Calculated properties

Within r²SCAN+D3(BJ)-ATM, a La₃Cu₂Sn₂(100) slab (space group #71) (film 4.4 angstroms in thickness) is found to have a work function of 2.85 eV.
Within HISS, a substitutional ruthenium impurity at the tantalum site (RuTa) (site 1 of 2) in beta-BiTaO₄ (on 1 of 4 sublattice sites) (remark: doubtful: differences from other cells or methods may come from unequal k-meshes, smearings or other settings) is found to have a largest spin moment on one atom of 1.800 μB.
Measurements on In2Te5 (phase not stated) find a formation enthalpy of -175.3 kJ/mol, or -0.2596 eV/atom (298.15 K). In₂Te₅(II) was studied in r²SCAN+D3(BJ) (remark: doubtful: the cells may differ in a second way, such as a distortion that only some of them made, so their differences needn't come from the stated change), where its formation energy equals -0.31 eV per atom.
In experiments on MnFe2Ge (alloy, P63/mmc), the saturation moment per atom is 1.275 μB (10 K, SQUID magnetometry up to 5 T). MnFe2Ge (space group Fm-3m) was studied in LDA, where its net magnetic moment equals 0.75 μB per atom.
Within PBEsol, Fe₁₀B₄GaGe (space group #97) is found to have a volume of 9.9 Å³ per atom.
Mg₄NiO₅ (space group #12) was studied in PBEsol, where its mean electron effective mass equals 2.54 electron masses.
Within HLE16, BeCdSe₂ (space group #122) is found to have a mean electron effective mass of 0.23 electron masses.
Within HSE06, a substitutional hafnium impurity at the niobium site (HfNb) in CrTa₂NbC₄ (space group #160) (on 1 of 4 sublattice sites) is found to have a density of states within about 0.4 eV of the Fermi level of 0.224 states/eV per atom, a spin polarisation near the Fermi level of -3.48 %, a net spin moment of the cell of 9.989 μB and a largest spin moment on one atom of 2.496 μB.